{"compound": "trigonal WZrS3Se", "space_group": "P3m1", "system": "at 6 GPa", "method": "DFT (PBEsol)", "DOS near EF (about ±0.2 eV) [states/eV per atom]": 0.278}
{"compound": "CoAl3", "space_group": "Pm-3m", "system": "-1.2% uniaxial strain along [111]", "method": "WC", "DOS near EF (about ±0.2 eV) [states/eV per atom]": 0.370}
{"compound": "cubic ordered Cs0.5K0.5", "space_group": "Pm-3m", "system": "(001) biaxial strain, ε = -3%", "method": "WC", "DOS near EF (about ±0.2 eV) [states/eV per atom]": 0.974, "⟨vF⟩ [10⁵ m/s]": 4.415, "ΔE vs. the undeformed cell [meV per atom]": -0.514, "average of the two in-plane principal stresses (tension taken as positive) [GPa]": 0.002}
{"compound": "NiAs-type CrSb", "space_group": "P63/mmc", "system": "+2% uniaxial strain along [11-20], other dimensions held", "method": "DFT (PBE)", "DOS near EF (about ±0.2 eV) [states/eV per atom]": 0.550, "⟨vF⟩ [10⁵ m/s]": 4.630, "spin polarization near the Fermi level [%]": 37.12, "max. atomic spin moment ms [Bohr magnetons]": 2.907, "ΔE vs. the undeformed cell [meV per atom]": 3.178, "uniaxial tensile stress (negative in compression) [GPa]": 2.406, "measured": "unstrained CrSb (B8_1 (NiAs type), P63/mmc): ordered moment 2.7 μB (for Cr, given as 2S, below Neel point, neutron diffraction)"}
{"compound": "orthorhombic ordered AlTe0.5S0.5", "space_group": "Fmmm", "method": "DFT (LDA)", "DOS near EF (about ±0.2 eV) [states/eV per atom]": 0.107}
{"compound": "fcc Co", "method": "revPBE", "DOS near EF (about ±0.2 eV) [states/eV per atom]": 1.182, "⟨vF⟩ [10⁵ m/s]": 3.719, "spin polarization near the Fermi level [%]": -74.31, "G_Hill [GPa]": 96.82, "Hill-averaged Young's modulus [GPa]": 249.3, "elastic stiffness constant C11 [GPa]": 272.1, "measured": "Young's modulus 199.7 GPa (β (fcc), 298 K), C11 225 GPa (298 K); Co (P63/mmc): shear modulus 76.532 GPa"}
{"compound": "rhombohedral ScVC2", "space_group": "R-3m", "method": "DFT (PBEsol)", "DOS near EF (about ±0.2 eV) [states/eV per atom]": 0.223, "⟨vF⟩ [10⁵ m/s]": 4.011}
{"compound": "PbZn4Se5", "space_group": "I4/mmm", "system": "on the lattice of PbSn4Se5", "method": "rev-vdW-DF2", "remark": "doubtful", "DOS near EF (about ±0.2 eV) [states/eV per atom]": 0.256}
{"compound": "monoclinic TaTiSiGe", "space_group": "Pm", "method": "DFT (LDA)", "DOS near EF (about ±0.2 eV) [states/eV per atom]": 0.531}
{"compound": "Au4SnBi", "space_group": "R3", "system": "at 8 GPa", "method": "DFT (PBEsol)", "DOS near EF (about ±0.2 eV) [states/eV per atom]": 0.328}
{"compound": "tetragonal LiO", "space_group": "P42/mmc", "system": "keeping the AgO lattice", "method": "DFT (PBE)", "DOS near EF (about ±0.2 eV) [states/eV per atom]": 1.282, "⟨vF⟩ [10⁵ m/s]": 2.155}
{"compound": "FeAg", "space_group": "R-3m", "system": "+0.8% biaxial strain in the (10-10) plane", "method": "WC", "DOS near EF (about ±0.2 eV) [states/eV per atom]": 0.932, "⟨vF⟩ [10⁵ m/s]": 3.812, "spin polarization near the Fermi level [%]": -67.91, "max. atomic spin moment ms [Bohr magnetons]": 2.903}